{"formula": "BiScS3", "case": "sheet", "xc": "DFT (PBEsol)", "EA [eV]": 4.48}
{"formula": "Hg2Mg2S3Se", "sg": "No. 156", "xc": "DFT (PBEsol)", "remark": "without LO-TO splitting", "top zone-centre optical mode [cm-1]": 343}
{"formula": "BaSr2Zr3O9", "sg": "No. 65", "xc": "MACE-MPA-0 (machine-learned potential)", "average volume per atom [Å³ per atom]": 15.0}
{"formula": "Ni3Cu3Sn2", "sg": "No. 38", "case": "+1.2% biaxial strain in the (100) plane", "xc": "RPBE", "theoretical band gap [eV]": 0.00}
{"formula": "In2YAlN4", "sg": "No. 156", "case": "+2.25% biaxial strain in the (0001) plane", "xc": "PET-OMAD-S (machine-learned potential)", "strain energy [meV per atom]": 9.458, "direction-averaged in-plane stress σip (positive for tension) [GPa]": 4.490}
{"formula": "CdBr2", "case": "free-standing 2D crystal", "xc": "DFT (PBEsol)", "lowest ω_opt(Γ) (< 0 if imaginary) [cm-1]": 75.02}
{"formula": "Th2N2BrCl", "sg": "No. 11", "xc": "r2SCAN+rVV10", "remark": "doubtful", "directional harmonic mean hole mass ⟨1/mh*⟩⁻¹ [m0]": 1.146}
{"formula": "V2Nb3CN4", "sg": "No. 71", "xc": "DFT (PBEsol)", "mass per unit volume [g/cm3]": 7.577, "mean nearest-neighbour distance [Å]": 2.108, "unit cell dimension a [Å]": 3.013, "cell length b [Å]": 4.277, "lattice constant c [Å]": 15.26, "average V-site bond length (6 nearest neighbors) [Å]": 2.114}
{"formula": "Pb2MgSSe2", "sg": "No. 71", "case": "+2% biaxial strain in the (010) plane", "xc": "DFT (PBEsol)", "average volume per atom [Å³ per atom]": 26.0}
{"formula": "Be2YN2Cl", "sg": "P-6m2", "case": "+1.6% biaxial strain in the (0001) plane, other dimensions held", "xc": "DFT-LDA", "electron effective mass m* [m0]": 1.08}
{"formula": "MnFePtNi", "sg": "No. 47", "case": "+2% biaxial strain in the (100) plane, other dimensions held", "xc": "DFT (PBEsol)", "remark": "not the ground state", "magnetic moment per atom [Bohr magnetons per atom]": 1.53}
{"formula": "TaAs2", "sg": "C2/m", "xc": "DFT (PBE)", "average volume per atom [Å³ per atom]": 18.3}
{"formula": "BiSbSe4", "sg": "No. 65", "xc": "revPBE", "remark": "doubtful: it includes the strain energy of another functional's geometry", "E_f [eV/atom]": 0.07}
{"formula": "ScGa3O6", "sg": "No. 8", "xc": "DFT (PBE)", "average volume per atom [Å³ per atom]": 11.1}
{"formula": "orthorhombic Ba2SiO4", "xc": "DFT (PBEsol)", "d_max from O to its first coordination shell [Å]": 1.657}
{"formula": "BiSe", "sg": "No. 225", "expt.": "volume = 26.87 Å³/atom (diffraction)", "xc": "DFT-LDA", "average volume per atom [Å³ per atom]": 27.5}